Simulation summary

formula, space group, experimental value, theory, remark, result
BiHgO2Cl, "Pnma, no. 62", -, HSE06, -, calculated minimum direct band gap 2.55 eV
Hg4CdS5, C2, -, r2SCAN, -, calculated minimum direct band gap 1.28 eV
Tl2AgAsS4, "C2/c, no. 15", -, HSE06, -, calculated minimum direct band gap 2.40 eV
NaMnFeF7, "C2/c, no. 15", -, r²SCAN+U, -, calculated minimum direct band gap 1.76 eV
InOF, F-43m, -, HSE06, -, calculated minimum direct band gap 3.31 eV
wurtzite ZnTe, P63mc, "ZnTe (P63mc): band gap = 2.3 eV (nanostructure, micro-photoluminescence of single nanowires at room temperature); ZnTe (sphalerite type, F-43m): density = 5.641 g/cm³ (298 K, X-ray diffraction)", HSEsol, -, calculated minimum direct band gap 2.26 eV; calculated density 5.72 g/cc; formation energy with respect to competing phases 5 meV atom⁻¹
magnesium hexafluorosilicate (MgSiF6), "Fm-3m, no. 225", -, PBE0, -, calculated minimum direct band gap 10.75 eV; calculated density 2.80 g/cc; formation energy with respect to competing phases -40 meV atom⁻¹
HgAu2S2, "C2/c, no. 15", -, HSE06, -, calculated minimum direct band gap 1.84 eV
I6BrCl, "P-1, no. 2", -, HSE06, -, calculated minimum direct band gap 1.85 eV
Li3NiO4, "P4_12_12, no. 92", -, r²SCAN+U, -, calculated minimum direct band gap 0.79 eV
sodium monophosphide (NaP), "P2_12_12_1, no. 19", -, HSE06, -, calculated minimum direct band gap 1.59 eV; calculated density 2.10 g/cc; formation energy with respect to competing phases -26 meV atom⁻¹
Ba4N2Se, "Cmcm, no. 63", -, HSE06, -, calculated minimum direct band gap 0.98 eV
Al3RhO6, "R-3, no. 148", -, HSE06, -, calculated minimum direct band gap 4.48 eV
lanthanum oxytelluride (La2O2Te), "I4/mmm, no. 139", -, HSE06, -, calculated minimum direct band gap 3.06 eV
Li3CaMg2N3, "P6_3/mmc, no. 194", -, HSE06, -, calculated minimum direct band gap 3.31 eV
barium magnesium fluoride (BaMgF4), "Cmc2_1, no. 36", optical gap = 9.5 eV (absorption onset from transmission and excitation spectra), r2SCAN, -, calculated minimum direct band gap 8.03 eV
KMn4AsS3, "Cmmm, no. 65", -, r2SCAN, -, calculated minimum direct band gap 1.46 eV
LiOH·H2O, "P2, no. 3", -, r²SCAN+D4, -, calculated minimum direct band gap 5.40 eV
CuAlGeSe4, "I-4, no. 82", -, HSE06, -, calculated minimum direct band gap 2.17 eV
barium tungstate (BaWO4), "P4/nbm, no. 125", "BaWO4 (tetragonal, I41/a): density = 6.4 g/cm³", HSE06, -, calculated minimum direct band gap 5.65 eV; calculated density 6.28 g/cc
Lu4Cu6S9, "P-1, no. 2", -, HSE06, -, calculated minimum direct band gap 2.57 eV
TlPrHgTe3, "Cmcm, no. 63", -, HSE06, 4f levels left out, calculated minimum direct band gap 1.74 eV
RaPdI6, "R-3, no. 148", -, HSE06, -, calculated minimum direct band gap 0.70 eV
BaMgBeP2, "P3m1, no. 156", -, HSE06, -, calculated minimum direct band gap 2.28 eV